First-principles data

1. siegenite (CoNi2S4), (100) in-plane biaxial strain of +1%: PET-MAD-S 1.6 (machine-learned potential) energy relative to the unstrained cell 1.908 meV/atom, mean in-plane stress, positive in tension 2.064 GPa
2. SnH (space group #131): PBE density of states within about 0.2 eV of the Fermi level 0.319 states/eV per atom, mean Fermi velocity 10.40 10⁵ m/s
3. TiMo2ReS8 (space group #44), under uniaxial strain of +1% in the [100] direction, other dimensions fixed: PBE+D3(BJ) density of states within about 0.4 eV of the Fermi level 0.185 states/eV per atom, energy relative to the unstrained cell 0.994 meV/atom, uniaxial stress, positive in tension 2.109 GPa
4. GeSi3 (space group #8), ε_[001] = +1%, uniaxial: MACE-MPA-0 (machine-learned potential) volume 23 Å³/atom
5. InGa3Se4 (space group #156): PBE+D3(BJ) calculated band gap 0.6 eV
6. Nb8C5 (space group #166): SevenNet-l3i5 (machine-learned potential) bulk modulus 188 GPa
7. Ti3B2Si (space group #194), (0001) in-plane biaxial strain of -1.6%: PBE strain normal to the (0001) plane 1.325 %
8. SnSiC2 (space group #156), 38% unlike-species pairs, P3m1 ordering: PBE density 5.306 g/cm³, mean distance to the nearest neighbour 1.973 Å, lattice constant a 3.346 Å, lattice constant c 22.05 Å
9. bcc Fe: PBEsol elastic Debye temperature 520.0 K [expt.: Debye temperature 467 K (α, bulk)]
10. K2TaNbO6 (space group Fm-3m): PBEsol energy relative to the Pm structure 1.69 meV/atom
11. WC-type MoP: PBE density of states within about 0.2 eV of the Fermi level 0.404 states/eV per atom, mean Fermi velocity 6.046 10⁵ m/s
12. TiWAl2Co2 (space group #44): MACE-MPA-0 (machine-learned potential) volume 13 Å³/atom
13. Hf3TiN4 (space group #166), (10-10) in-plane biaxial strain of +2.4%, no out-of-plane cell relaxation: PET-MAD-S 1.6 (machine-learned potential) energy relative to the unstrained cell 20.57 meV/atom, mean in-plane stress, positive in tension 11.70 GPa
14. Pt4SSe4Te3 (space group P3m1), -0.75% biaxial strain in the (0001) plane: PBE+D3(BJ) strain normal to the (0001) plane 0.967 %
15. CuZr (space group #221): rSCAN density of states within about 0.2 eV of the Fermi level 1.368 states/eV per atom, mean Fermi velocity 2.981 10⁵ m/s
16. Janus SnSSe (space group P3m1), -0.5% biaxial strain in the (0001) plane: PBEsol+D3(BJ) volume 22 Å³/atom
17. fcc Sb (space group #225): LDA density of states within about 0.2 eV of the Fermi level 0.682 states/eV per atom
18. Mg2TiO4 (space group P4122), -4.5% biaxial strain in the (001) plane: AM05 electron effective mass 3.32 m_e
19. MnBi2Se2Te2 (space group #160), (0001) in-plane biaxial strain of -2%: LDA calculated band gap 0.6 eV
20. rock salt CaS (space group #225): PBE+D3 mean electronic relative permittivity 5.037, long-wavelength refractive index (mean over directions) 2.244, birefringence (extraordinary less ordinary index) 0.000
21. δ-AuSn (space group P63/mmc): PET-OMat-S (machine-learned potential) lowest optical phonon at the zone centre (negative if imaginary) 43.24 cm⁻¹
22. Ni2NBr (space group P3m1), at 15 GPa: revPBE calculated band gap 0.0 eV
23. PbGe3Se4 (space group #8), (010) in-plane biaxial strain of +2%, no out-of-plane cell relaxation: PBEsol (remark: doubtful: the gap is so narrow that the bands may be crossed or inverted) calculated band gap 0.1 eV
24. GaAlSb2 (space group #156), under uniaxial strain of +1.5% in the [1-100] direction, other dimensions fixed: PBE calculated smallest direct gap 0.161 eV
25. YScN2 (space group #123): optB86b-vdW volume 13 Å³/atom
26. NiAuPd2In2 (space group #156): SevenNet-0 (machine-learned potential) volume 17 Å³/atom
27. CaSrTi2O6 (space group P4/mmm): PBE density 4.435 g/cm³, mean distance to the nearest neighbour 2.109 Å, lattice constant a 3.911 Å, lattice constant c 7.819 Å, mean distance from the Sr site to its 12 nearest neighbours 2.786 Å
28. 2H-ZnS: GW (G0W0@PBE) calculated band gap 3.4 eV [expt.: band gap 3.91 eV (2H, 2 K, gap at Gamma)]
29. altaite (PbTe), (001) in-plane biaxial strain of -1%: PBEsol (remark: without LO-TO splitting) highest zone-center phonon 56 cm-1 [expt.: unstrained PbTe (rocksalt, Fm-3m): highest zone-centre phonon 31.46 cm⁻¹ (296 K, inelastic neutron scattering)]
30. Na3H6TaO7 (space group #146), (0001) in-plane biaxial strain of +2.4%, no out-of-plane cell relaxation: PBE energy relative to the unstrained cell 2.193 meV/atom, mean in-plane stress, positive in tension 1.631 GPa
31. LiC6 (space group #191), (0001) in-plane biaxial strain of -1.5%: PBEsol density of states within about 0.2 eV of the Fermi level 0.158 states/eV per atom, energy relative to the unstrained cell 15.28 meV/atom, mean in-plane stress, positive in tension -17.84 GPa
32. AlN (space group P63/mmc): rev-vdW-DF2 lowest optical phonon at the zone centre (negative if imaginary) -42.22 cm⁻¹